{"compound": "CsMnVF₆", "space_group": "P312", "method": "DFT-LDA", "magnetic moment per atom [μB per atom]": 0.78}
{"compound": "Hg₂Zn₂Se₃Te", "space_group": "C2", "method": "PET-OMAD-S (machine-learned potential)", "lowest q = 0 optical phonon frequency ν_opt (minus sign if imaginary) [cm^-1]": 26.49}
{"compound": "Mn2CuIn", "space_group": "F-43m", "method": "DFT (PBEsol)", "average DOS within approximately ±0.2 eV of the Fermi level [states/eV per atom]": 0.597, "⟨v_F⟩ [10⁵ m/s]": 2.912, "spin polarization around the Fermi energy [%]": -19.68, "highest spin moment of any atom [μB]": 3.237}
{"compound": "In₃VO₇", "space_group": "R3m", "method": "PET-MAD-S 1.6 (machine-learned potential)", "C44 [GPa]": 44.00, "ν_H": 0.384, "longitudinal acoustic velocity (polycrystalline average) [km s⁻¹]": 5.152, "v_t (polycrystal) [km s⁻¹]": 2.238, "Debye temperature from elastic constants [K]": 306.8}
{"compound": "Pd3Au2Ga2", "space_group": "C2/m", "system": "-3% uniaxial strain along [001]", "method": "r2SCAN meta-GGA", "remark": "doubtful: the cells may differ in a second way, such as a distortion that only some of them made, so their differences needn't come from the stated change", "lattice parameter along the a axis [angstrom]": 8.265, "lattice constant b [angstrom]": 3.998, "density [g/cm^3]": 12.65, "mean distance to the closest neighbouring atom [angstrom]": 2.575, "minimum first-shell coordination distance d_min of Pd [angstrom]": 2.504, "longest Pd–X distance (X = first-shell neighbor) [angstrom]": 3.420}
{"compound": "Ti4FeNi3", "space_group": "P4/mmm", "method": "DFT (PBEsol)", "E_f [eV per atom]": -0.39}
{"compound": "Cr₃AgSe₈", "space_group": "C2/m", "method": "DFT (PBEsol)", "remark": "doubtful", "highest spin moment of any atom [μB]": 2.757}
{"compound": "WAlS4", "space_group": "Pmmm", "method": "HSE06 hybrid DFT", "remark": "doubtful: it includes the strain energy of another functional's geometry", "E_f [eV per atom]": -0.50}
{"compound": "CoNiAlSi₂", "space_group": "Pm", "method": "r2SCAN meta-GGA", "E_f [eV per atom]": -0.48}
{"compound": "CeZrSbO₆", "space_group": "P312", "method": "SevenNet-l3i5 (machine-learned potential)", "mean atomic volume [Å^3/atom]": 14.6}
{"compound": "PdGa", "space_group": "Pm3̄m", "experimental value": "PdGa (P213): volume = 14.68 Å³/atom (295 K, diffraction)", "method": "r2SCAN meta-GGA", "mean atomic volume [Å^3/atom]": 14.6}
{"compound": "B₂NP", "system": "sheet, in the B₂NAs lattice", "method": "HSE06 hybrid DFT", "calculated electronic band gap [eV]": 2.71}
{"compound": "paramontroseite vanadium dioxide", "system": "(010)-plane biaxial strain: -2.4%", "method": "HSE06 hybrid DFT", "highest spin moment of any atom [μB]": 0.806}
{"compound": "Pd6Pt", "space_group": "C2/m", "method": "MACE-MPA-0 (machine-learned potential)", "E_f [eV per atom]": -0.01}
{"compound": "Sc₃Ga₂Al₂N₇", "space_group": "R3m", "system": "under uniaxial strain of +2.4% in the [112̄0] direction", "method": "r2SCAN+D3(BJ)-ATM", "calculated electronic band gap [eV]": 1.05}
{"compound": "MgAg₂Cd", "space_group": "P4/mmm", "experimental value": "MgAg2Cd (Fm-3m): volume = 18.29 Å³/atom (diffraction)", "method": "DFT-LDA", "mean atomic volume [Å^3/atom]": 17.1}